DFT results

Q: What does r2SCAN+rVV10 give for rock-salt uranium monoxide?
A: The spin magnetic moment of U is 1.67 Bohr magnetons.

Q: What does optB86b-vdW give for UB₄ (uranium tetraboride) (P4/mbm, No. 127)?
A: The spin magnetic moment of U is 0.00 Bohr magnetons.

Q: What does r2SCANh give for UO2 (Fm-3m)?
A: The spin magnetic moment of U is 1.70 Bohr magnetons.
As measured, it has an ordered moment of 1.74 μB (for U).

Task: estimate the B3LYP result for tetragonal triuranium silicide.
Answer: spin magnetic moment of U 1.63 Bohr magnetons

Q: What does LAK give for USi2 (I41/amd)?
A: The spin magnetic moment of U is 2.26 Bohr magnetons.